Calculated properties

When CdMnOF$_2$ in Cc is calculated with r2SCAN+U, the E$_{form}$ is -2.25 eV atom⁻¹.
We ran r2SCAN meta-GGA on TiP2Se3S3 in P-3 and found that its average volume per atom is 25.7 Å³ per atom.
When LiPdPtZn in F$\bar{4}$3m is calculated with r2SCAN meta-GGA, the crystal density is 11.60 g/cm^3, the decomposition energy ΔE$_d$ (compound minus competing phases) is -5 meV atom⁻¹, the crystal binding energy relative to isolated atoms is 3.83 eV atom⁻¹ and the N(E$_F$) is 0.17 per eV per atom.
We ran r2SCAN meta-GGA on GdPt$_2$ in P6$_3$/mmc and found that its net magnetic moment μ is 2.39 μB/atom. Measurements on GdPt2 (Fd-3m) find a net moment of 2.33 μB/atom (roughly, by magnetic measurements).